At the DFT-r2SCAN level, Sn2Ga2Zn2Sb5P (space group C2, No. 5) shows a ΔE_f of -0.1 eV/atom.
At the DFT-PBEsol level, AlInNa2SeS3 (space group P1, No. 1) shows a conduction-band effective mass of 0.28 m0.
According to rev-vdW-DF2, alpha-PtTi has a near-Fermi-level density of states (DOS, window half-width ≈ 0.2 eV) of 0.985 states/eV per atom and a mean Fermi speed of 3.404 10⁵ m/s.
At the DFT-HSE06 level, RuLaBa2O6 (space group R-3, No. 148) (uniaxial strain ε = -1% along [11-20]) (remark: not the ground state) shows a magnetic moment per atom of 0.3 Bohr magnetons per atom.
At the MACE-MPA-0 (machine-learned potential) level, Ru4V3Zr (space group P4/mmm, No. 123) (remark: without LO-TO splitting) shows a highest-frequency Γ mode without LO–TO splitting of 270 cm-1.
At the DFT-PBEsol level, ZnLiZr2Sc8 (space group I4/mmm, No. 139) (remark: without LO-TO splitting) shows a highest-frequency Γ mode without LO–TO splitting of 373 cm-1.
At the DD-RSH-CAM level, BiLi2NaBr6 (space group R3, No. 146) shows a calculated VBM–CBM gap of 5.3 eV.
According to MACE-MPA-0 (machine-learned potential), Li2Tl2STe3 (space group C2) has a cell volume per atom of 32 Å³/atom.
According to DFT-r2SCAN, Ti2Zr3TaN6 (space group P-3m1, No. 164) has a calculated density of 8.014 g/cm^3, a mean NN distance of 2.198 Å, a length of lattice vector a of 3.145 Å, a unit cell dimension c of 15.34 Å and a mean Ta-site bond distance (CN = 6) of 2.196 Å.
At the SCAN+rVV10 level, YSH (space group P63/mmc, No. 194) (under biaxial strain of -1% in the (11-20) plane) shows a calculated VBM–CBM gap of 2.4 eV.
According to DFT-r2SCAN, TiLuSi (space group P4/nmm, No. 129) has a near-Fermi-level density of states (DOS, window half-width ≈ 0.2 eV) of 0.805 states/eV per atom, a Drude ħω_p (rms average over x, y and z) of 2.727 eV, a Drude plasma frequency for light polarized in the basal plane of 3.003 eV, a Drude plasma frequency for light polarized along c of 2.069 eV, a directionally averaged resistivity–mean free path product of 19.98 10⁻¹⁶ Ω m² and a basal-plane ρλ of 16.55 10⁻¹⁶ Ω m².
At the LDA (VWN) level, Al3CdN (space group Pm-3m, No. 221) (same cell size and shape as CdSc3N) shows a near-Fermi-level density of states (DOS, window half-width ≈ 0.2 eV) of 0.511 states/eV per atom.
At the DFT-HSE06 level, ZnMgTe2 (space group R3m, No. 160) (under biaxial strain of +0.75% in the (0001) plane) shows a calculated min. direct gap of 2.213 eV.
According to DFT-PBEsol, KNa4CuO2Se (space group P4/mmm) has a conduction-band effective mass of 0.56 m0.
At the DFT-PBEsol level, Rb2AsF5 (space group I4mm, No. 107) (remark: without LO-TO splitting) shows a highest-frequency Γ mode without LO–TO splitting of 600 cm-1.
According to DFT-r2SCAN, CuCs3F6 (space group P-1, No. 2) (at a pressure of 6 GPa) has a lowest zone-center optical phonon frequency (negative if imaginary) of 49.27 cm-1.
According to PET-OMat-S (machine-learned potential), Sn2InAg (space group P4/mmm, No. 123) (remark: without LO-TO splitting) has a highest-frequency Γ mode without LO–TO splitting of 111 cm-1.
According to DFT-r2SCAN, SnAu2Sr (space group R-3m, No. 166) (remark: doubtful) has a Drude plasma frequency for light polarized along c of 2.167 eV and an out-of-plane (c-axis) ρλ product of 83.44 10⁻¹⁶ Ω m².
At the MN15-L level, Hf2SiN (space group Immm, No. 71) shows a near-Fermi-level density of states (DOS, window half-width ≈ 0.2 eV) of 0.403 states/eV per atom and a mean Fermi speed of 4.666 10⁵ m/s.
According to MACE-MPA-0 (machine-learned potential), Ta2O5 (space group C2/m, No. 12) (remark: doubtful: it relaxed to a cell whose proportions differ from the given one's by over 8%) has a cell volume per atom of 19 Å³/atom. In the lab, Ta2O5 (Pmmm) shows a volume of 12.73 Å³/atom (diffraction).
At the DFT-r2SCAN level, AlAg (space group Cmme, No. 67) shows a room-temperature resistivity of 10 μΩ-cm.
At the DFT-PBEsol level, AlSb (under biaxial strain of +0.8% in the (110) plane) shows a strain energy of 1.220 meV per atom and a mean in-plane stress (negative in compression) of 0.856 GPa.
According to PET-MAD-S 1.6 (machine-learned potential), Cu4Si (space group I4/m) (+2.25% uniaxial strain along [001]) has a lowest zone-center optical phonon frequency (negative if imaginary) of 126.1 cm-1.
At the DFT-HSE06 level, Hg2Cd2SSe2Te (space group C2, No. 5) shows a calculated VBM–CBM gap of 0.7 eV.
At the DFT-r2SCAN level, Rb2I2BrCl (space group Cm, No. 8) (+1.12% [001]/[010] shear strain) shows a lowest zone-center optical phonon frequency (negative if imaginary) of 23.63 cm-1, a one-third of the trace of the high-frequency dielectric tensor of 3.150 and a n_∞ (orientational average) of 1.775.
According to TM, In2RhIr (space group P4/mmm, No. 123) has a cell volume per atom of 16 Å³/atom.
According to DFT-r2SCAN, Sn2CdSrO6 (space group R3, No. 146) has a cell volume per atom of 14 Å³/atom.
At the DFT-HSE06 level, CuLiFrPo2 (space group I-4m2, No. 119) shows a calculated VBM–CBM gap of 0.0 eV.
According to AM05, CsKS (space group P42/mmc) has a cell volume per atom of 40 Å³/atom.
According to DFT-r2SCAN, Ba2BiNbO6 (space group C2/m) has a shortest bond length from Ba to its first coordination sphere of 2.698 Å and a longest Ba–neighbour distance in the first coordination sphere of 2.828 Å.
At the CAM-B3LYP level, SrRbH2F (space group P4/mmm, No. 123) shows a calculated min. direct gap of 6.811 eV, a Hill-averaged shear modulus G_H of 16.95 GPa, a polycrystalline Young's modulus (Hill) of 41.83 GPa, an elastic constant C11 of 47.53 GPa, an elastic constant C12 of 6.10 GPa and an elastic constant C13 of 11.62 GPa.
According to DFT-r2SCAN, LiNbO3-type ZnGeO3 (space group R3c, No. 161) (uniaxial strain ∥ [11-20]: +2%, transverse dimensions constant) has a lowest zone-center optical phonon frequency (negative if imaginary) of 122.1 cm-1, a one-third of the trace of the high-frequency dielectric tensor of 4.387 and a n_∞ (orientational average) of 2.095.